Task: estimate the DFT (r2SCAN) result for BaGeAs2O8 (C2/m) (biaxial ε∥ = +0.8%, (001) plane).
Answer: energy at which optical absorption first reaches 10 per micrometre 5.124 eV, power reflection coefficient at 589 nm 8.633 %, refractive index at 589 nm 1.832, absorption index k at 589 nm 0.000, refractive index at 193 nm 2.126 and absorption index k at 193 nm 0.465

Task: estimate the DFT (r2SCAN) result for Cd2Au2La (I4/mmm).
Answer: DOS within ~0.2 eV of EF 0.503 states/eV per atom

Q: What does r2SCAN+rVV10 give for AlIn5Co6 (Cmmm) (remark: doubtful: it includes the strain energy of another functional's geometry)?
A: The ΔEf is 0.1 eV/atom.

Task: estimate the MACE-MPA-0 (machine-learned potential) result for La2Al4Si4ON (P4/mmm) (remark: doubtful: it relaxed to a cell whose proportions differ from the given one's by over 8%).
Answer: c44 8.99 GPa, ν_VRH 0.413, longitudinal sound velocity vl (polycrystalline) 5.832 km s⁻¹, polycrystalline transverse sound velocity 2.245 km s⁻¹ and Debye temperature (elastic) 297.7 K

Q: What does DFT-LDA give for ordered SnSe0.5Te0.5 (Cm) (+1% strain along [100], no Poisson relaxation)?
A: The calculated band gap is 0.3 eV.

Q: What does DFT (PBEsol) give for Mn2CaSb2 (P-3m1) (biaxial ε∥ = +1%, (0001) plane) (remark: not the ground state)?
A: The volume is 23 Å³ per atom.

Task: estimate the DFT (PBEsol) result for Au3Ir4Fe2 (C2/m).
Answer: density ρ 18.71 g/cm3, average distance from each atom to its closest neighbor 2.661 Å, cell length a 8.606 Å, length of lattice vector b 3.912 Å, unit-cell edge length c 8.169 Å and angle β between the conventional lattice vectors a and c 108.2 °

Task: estimate the DFT (r2SCAN) result for sigma-AlTa2 (P42/mnm) (+3.6% (110) biaxial strain, out-of-plane dimension fixed).
Answer: average distance from each atom to its closest neighbor 2.726 Å, min. Ta–1NN distance 2.672 Å and first-shell Ta bond distance (max.) 3.444 Å

Q: What does r2SCAN+rVV10 give for WTa3S6 (R3) (uniaxially strained by +2.4% along [11-20])?
A: The DOS within ~0.2 eV of EF is 0.486 states/eV per atom.

Task: estimate the BEEF-vdW result for TaYN2O (P4mm) (cell parameters taken from LaTaN2O).
Answer: calculated band gap 1.0 eV
In the lab, unstrained TaYN2O (alloy, Pnma) shows a band gap of 2.1 eV (diffuse reflectance).

Task: estimate the DFT (PBEsol) result for SrMnIrAs2 (F222) (+0.8% uniaxial strain along [001]).
Answer: DOS within ~0.4 eV of EF 0.531 states/eV per atom, maximum spin magnetic moment on a single atom 2.466 Bohr magnetons, energy difference ΔE with respect to the unstrained lattice 0.156 meV/atom and uniaxial tensile stress (negative in compression) 0.365 GPa

Task: estimate the TM result for GaAu2Mg2 (Immm).
Answer: calculated band gap 0.0 eV

Task: estimate the DFT-LDA result for Re5FeCo4 (P4/mmm).
Answer: DOS within ~0.2 eV of EF 1.389 states/eV per atom, spin polarization near the Fermi level 9.23 % and maximum spin magnetic moment on a single atom 1.629 Bohr magnetons

Task: estimate the rev-vdW-DF2 result for TaMo2TiTe8 (P-6m2).
Answer: calculated band gap 0.0 eV

Task: estimate the AM05 result for Cu3AgMo2Nb2 (P4mm) (biaxial ε∥ = -0.8%, (001) plane).
Answer: calculated band gap 0.0 eV

Q: What does hybrid DFT (HSE06) give for Ga2AlZnBa (Imm2)?
A: The lowest optical-branch frequency at the BZ center (negative for an imaginary mode) is 82.04 cm^-1.

Task: estimate the DFT (PBEsol) result for bcc niobium metal (biaxial ε∥ = +0.8%, (110) plane).
Answer: power reflection coefficient at 589 nm 55.69 %, absorption index k at 589 nm 3.317, refractive index at 193 nm 0.733 and absorption index k at 193 nm 2.715
In experiments on unstrained Nb (Im-3m), the refractive index is 2.27 (at 633 nm).

Task: estimate the PET-OMat-S (machine-learned potential) result for MnNiBa6 (P-31c) (remark: not the ground state).
Answer: B0 11 GPa

Q: What does PET-OMat-S (machine-learned potential) give for Ni4PtMn (Cmmm)?
A: The B0 is 164 GPa.

Q: What does SCAN give for RhCr (Pmma)?
A: The calculated band gap is 0.0 eV.

Task: estimate the MACE-MPA-0 (machine-learned potential) result for Bi2Ba2O7 (Imma).
Answer: Hill-averaged shear modulus GH 44.33 GPa, E_VRH 112.3 GPa, ν_VRH 0.267, longitudinal sound velocity vl (polycrystalline) 4.454 km s⁻¹, polycrystalline transverse sound velocity 2.512 km s⁻¹ and Debye temperature (elastic) 321.7 K

Q: What does DFT-LDA give for MoNb (Pm-3m)?
A: The DOS within ~0.2 eV of EF is 0.555 states/eV per atom, the mean Fermi velocity ⟨vF⟩ is 8.886 10⁵ m/s and the relative energy vs. the Imm2 polymorph is -26.92 meV/atom.

Task: estimate the HISS result for Ni3Pd3Co4 (P3m1).
Answer: calculated band gap 0.0 eV

Task: estimate the DFT (r2SCAN) result for B2 iron rhodium (Pm-3m).
Answer: DOS within ~0.2 eV of EF 0.848 states/eV per atom, mean Fermi velocity ⟨vF⟩ 3.246 10⁵ m/s, spin polarization near the Fermi level -82.04 %, Hill-averaged shear modulus GH 86.51 GPa, E_VRH 229.6 GPa and c11 306.4 GPa
Experimentally, it has a Young's modulus of 170 GPa (measured Young's modulus).